First-principles data

BaB2ZrS3O3 in P1 by HSE06 → calculated VBM–CBM gap 3.4 eV
wurtzite-stannite ZnCu$_2$SiS$_4$, ε$_{biax}$ = -0.75% in the (001) plane by HSE06 → calculated VBM–CBM gap 2.7 eV; vs experiment: unstrained ZnCu2SiS4 (orthorhombic, wurtzite-derived, Pmn21): band gap 3.04 eV
cubic ZnO$_2$ in Pa$\bar{3}$, #205 by EV93 → calculated VBM–CBM gap 2.6 eV; vs experiment: ZnO2 (Pa-3): band gap 4.5 eV (nanostructure, optical measurement)
YAgSeS in P3m1, 2 + 2 superlattice by HISS → calculated VBM–CBM gap 3.2 eV
tetragonal VNbF$_6$ in I4/mmm, #139, (001) plane strained biaxially by +4.5%, remaining dimensions unchanged by HSE06 (remark: doubtful) → calculated VBM–CBM gap 2.3 eV
monoclinic Mg$_2$As$_2$O$_7$ in C2/m, #12, at 15 GPa by mBJ → calculated VBM–CBM gap 6.5 eV
tetragonal Zn$_6$CoSr in P4/mmm, #123 by r2SCAN → calculated VBM–CBM gap 0.0 eV
YPd2Ge2 in I4/mmm, +1% uniaxial strain along [100], other dimensions held by HSE06 → calculated VBM–CBM gap 0.0 eV
orthorhombic Ga$_4$N$_2$AsSb in Pmm2, #25 by r2SCAN → calculated VBM–CBM gap 0.0 eV
ZnTe in P6422, +2.25% shear strain between [0001] and [1-100] by HSE06 → calculated VBM–CBM gap 1.3 eV; vs experiment: unstrained ZnTe (sphalerite, F-43m): band gap 2.25 eV (at Γ)
orthorhombic ordered CrSn$_{0.5}$Ge$_{1.5}$ in Amm2, #38 by HSE06 → calculated VBM–CBM gap 0.5 eV
rhombohedral Mg$_3$N$_2$ in R$\bar{3}$c, #167, -0.5% strain applied along the [0001] axis by LDA → calculated VBM–CBM gap 1.4 eV; vs experiment: unstrained Mg3N2 (Ia-3): band gap 2.8 eV
trigonal SnHfSe$_2$Te$_2$ in P$\bar{3}$m1, #164, under uniaxial strain of -3.6% in the [0001] direction, other dimensions fixed by HSE12s → calculated VBM–CBM gap 0.0 eV
tetragonal Ni$_3$PdGe$_2$ in P4mm, #99 by HSE06 → calculated VBM–CBM gap 0.0 eV
tetragonal Ti$_2$Ta$_2$GeSi in P4mm, #99, [110], [001] shear strain component = +1.5% by HISS+SOC → calculated VBM–CBM gap 0.0 eV
tetragonal Cu$_2$ZrSc$_3$ in P4/mmm, #123, (001) plane strained biaxially by +2.4%, remaining dimensions unchanged by HSE06 → calculated VBM–CBM gap 0.0 eV
Mg2SeS in P3m1, 1 + 1 superlattice by HSE06 → calculated VBM–CBM gap 3.9 eV
rhombohedral Al$_4$In$_3$P$_7$ in R3m, #160, lattice parameters set to In$_3$Al$_4$As$_7$ values by HSE06 → calculated VBM–CBM gap 1.8 eV
CoAsS in Pmn21, +3.6% shear strain between [010] and [001] by optB88-vdW → calculated VBM–CBM gap 0.0 eV; vs experiment: unstrained CoAsS (cobaltite, Pca21): band gap 0.5 eV
VIrCo in P63/mmc, -1.5% biaxial strain in the (0001) plane by SG4 → calculated VBM–CBM gap 0.0 eV
wurtzite MgSe, (10$\bar{1}$0) plane strained biaxially by +2.4%, remaining dimensions unchanged by RS-DDH → calculated VBM–CBM gap 3.9 eV; vs experiment: unstrained MgSe (zinc blende, F-43m): band gap 4.05 eV (300 K)
tetragonal Li$_2$NaBrI$_2$ in I4/mmm, #139 by evGW0@PBEsol → calculated VBM–CBM gap 5.9 eV
tetragonal HfAg$_2$LiNaS$_4$ in P$\bar{4}$2m, #111, ε$_{biax}$ = -1% in the (001) plane by HSE06 → calculated VBM–CBM gap 2.8 eV
rhombohedral Ga$_2$Mg$_3$O$_6$ in R3m, #160, (0001) plane strained biaxially by -2.4%, remaining dimensions unchanged by HSE06 → calculated VBM–CBM gap 4.7 eV